Calculated properties

Sr2FeTaO6 (space group Fm-3m), neutral O vacancy, 30-atom cell by HSE06 hybrid DFT (remark: not the ground state) => theoretical widest gap near the Fermi level 0.533 eV, net spin moment of the cell 13 μB [experiment: Sr2FeTaO6 (alloy, Pnma): band gap = 2.08 eV (nanostructure, diffuse reflectance)]
tetragonal TaSrNO2 (space group P4mm, No. 99) by EV93 => theoretical widest gap near the Fermi level 1.377 eV, theoretical gap between filled and empty levels 1.377 eV [experiment: TaSrNO2 (alloy, I4/mcm): band gap = 2.16 eV (diffuse reflectance)]
SrCuCrS3 (space group P21/m), F substituting for S (next to 3 Cr), 8.33% F by HISS => theoretical widest gap near the Fermi level 1.111 eV, theoretical gap between filled and empty levels 0.330 eV, net spin moment of the cell 13 μB, largest spin moment on one atom 3.388 μB
orthorhombic CdMg2S2Se (space group Cmc2_1, No. 36), Au on the Mg site (Au_Mg), 1 out of 12 by DFT-LDA => theoretical widest gap near the Fermi level 1.448 eV, theoretical gap between filled and empty levels 0.000 eV
trigonal TlGeVCl6 (space group P312, No. 149) by HSE06 hybrid DFT (remark: doubtful) => theoretical widest gap near the Fermi level 1.746 eV
monoclinic PtSnS3Se (space group Cm, No. 8), P on the Se site (P_Se) (next to 3 Sn), 1 out of 6 by HSE06+D3(BJ) => theoretical widest gap near the Fermi level 1.331 eV, theoretical gap between filled and empty levels 0.000 eV
orthorhombic TaLaN2O (space group Pmc2_1, No. 26), C on the N site (C_N) (6-fold site), 1 out of 16 by HSE06 hybrid DFT => theoretical widest gap near the Fermi level 1.249 eV, theoretical gap between filled and empty levels 1.249 eV, net spin moment of the cell 1 μB, largest spin moment on one atom 0.383 μB [experiment: undoped TaLaN2O (alloy, C2/m): band gap = 1.9 eV (optical measurement)]
Na3Ba3PBi2 (space group P31m) by HSE06 hybrid DFT => theoretical widest gap near the Fermi level 0.898 eV, theoretical gap between filled and empty levels 0.898 eV
monoclinic Zn2SnMgO4 (space group Cm, No. 8), neutral Zn antisite on the Sn site (Zn_Sn), 32-atom supercell by HSE06 hybrid DFT => theoretical widest gap near the Fermi level 2.287 eV, theoretical gap between filled and empty levels 2.287 eV
orthorhombic Al2Ga3InN6 (space group Pmm2, No. 25), O on the N site (O_N) (site 2 of 4), 1 out of 12 by r²SCAN+rVV10 => theoretical widest gap near the Fermi level 1.324 eV, theoretical gap between filled and empty levels 0.000 eV
α-NbO2 (space group I41/a), neutral H interstitial, 48-atom cell by HSE06 hybrid DFT => theoretical widest gap near the Fermi level 0.866 eV, theoretical gap between filled and empty levels 0.000 eV [experiment: undoped NbO2 (I41/a): band gap = 0.88 eV]
triclinic Cd3B2O6 (space group P-1, No. 2), neutral interstitial Cd (Cd_i), 44-atom supercell by PBEsol+D3 => theoretical widest gap near the Fermi level 1.118 eV, theoretical gap between filled and empty levels 1.118 eV
Mg3CdO4 (space group Cmmm) by HSE06 hybrid DFT => theoretical widest gap near the Fermi level 4.021 eV, theoretical gap between filled and empty levels 4.021 eV
orthorhombic lutetium orthovanadate (space group Cmcm, No. 63), Ti on the vanadium site (Ti_V), 1 out of 6 by DFT (PBEsol) => theoretical widest gap near the Fermi level 3.139 eV, theoretical gap between filled and empty levels 0.000 eV [experiment: undoped LuVO4 (I41/amd): band gap = 3.87 eV (luminescence excitation spectra)]
rhombohedral Al3InPAs3 (space group R3m, No. 160), Ti on the In site (Ti_In), 1 out of 4 by r2SCAN meta-GGA => theoretical widest gap near the Fermi level 0.920 eV, theoretical gap between filled and empty levels 0.000 eV
In8Te2Se3S3, N substituting for Se (site 3 of 3) in a sheet, 1 in 6 by HSE06 hybrid DFT (remark: doubtful) => theoretical widest gap near the Fermi level 1.100 eV